Calculated properties

Q: What does rev-vdW-DF2 give for trigonal CdSiAsCl (space group P3m1)?
A: The volume is 26 Å^3/atom.

Task: estimate the PBE result for trigonal AlScO3 (space group P3m1).
Answer: volume 12 Å^3/atom
When AlScO3 (Pnma) is measured, the volume is 9.30 Å³/atom (293 K, diffraction).